First-principles data

At the r²SCAN+D3(BJ) level, In4P3As (space group I212121) (remark: doubtful: it includes the strain energy of another functional's geometry) shows a formation energy of -0.35 eV/atom.
At the PBE0@PBE level, K2PtH4(100) (space group I4/mmm, No. 139) (5.7 Å thick film) shows a calculated smallest direct gap of 5.079 eV.
According to r2SCAN, a sheet of GeSb2Se2Te2 (remark: doubtful) has an electron affinity of 4.00 eV.
At the MACE-MPA-0 (machine-learned potential) level, Co4HfZrGe4 (space group Cmmm) shows a bulk modulus of 174 GPa.
At the PBEsol level, zinc-blende SnC(110) (space group F-43m, No. 216) (film thickness: 5.3 Å, termination: H) shows a distance between the film's outermost nuclei other than H of 3.539 Å and a shortest distance between two atoms other than H of 2.156 Å.
According to PBE, WTiO4 (space group Cmmm, No. 65) (remark: without LO-TO splitting) has a highest zone-center phonon of 658 cm-1.
At the PBE level, substitutional antimony on the tellurium site in Cd2SeTe (space group R3m, No. 160) (-1.2% (0001) biaxial strain ({111} of the parent cubic lattice), 1 out of 7 replaced) shows a lattice constant a of 4.479 Å, a lattice constant c of 22.50 Å, a mean distance from the doped site to its 4 nearest neighbours of 2.767 Å and a change in volume per atom of 0.409 %.
According to PBE+D4, the (10-10) surface of wurtzite BP (space group P63mc) (11.0 Å film) has an ionization potential of 5.11 eV.
At the PBE+D4 level, Bi2TeSe2 (space group C2/m) (remark: doubtful: the gap is so narrow that the bands may be crossed or inverted) shows a calculated smallest direct gap of 0.119 eV. In the lab, Bi2TeSe2 (alloy, R-3m) shows a band gap of 0.25 eV (ARPES at 10-80 K).
At the AM05 level, TiAu2(001) (space group I4/mmm, No. 139) (8.5 Å thick film) shows a density of states within about 0.2 eV of the Fermi level of 1.187 states/eV per atom, a spin polarisation near the Fermi level of 8.87 % and a largest spin moment on one atom of 0.120 μB.
According to LDA, a neutral silicon antisite on the carbon site in CSi7 (space group P1, No. 1) (biaxial strain: -0.75%, strain plane: (001) in the ordered crystal's basis, cell size: 32 atoms, C-rich chemical potentials) (remark: doubtful: it includes the strain energy of another functional's geometry) has a formation energy of -1.43 eV.
According to PBE, Cs2CuNbSe4(100) (space group Fddd, No. 70) (4.3 Å thick film) has a work function of 3.48 eV.
According to HSE06@PBE, Na2TaNbS6 (space group R3, No. 146) has a calculated band gap of 1.85 eV.
According to vdW-DF-C09, Be4PdZn (space group F-43m, No. 216) has a density of states within about 0.4 eV of the Fermi level of 0.179 states/eV per atom.
According to PW91, Cl substituting for O (site 1 of 2) in LuIn2GaO6 (space group R3) (1 in 24) has a calculated widest gap near the Fermi level of 1.663 eV and a calculated gap between filled and empty levels of 0.000 eV.
At the r2SCAN level, a sheet of MoS2 shows an ionization potential of 6.09 eV.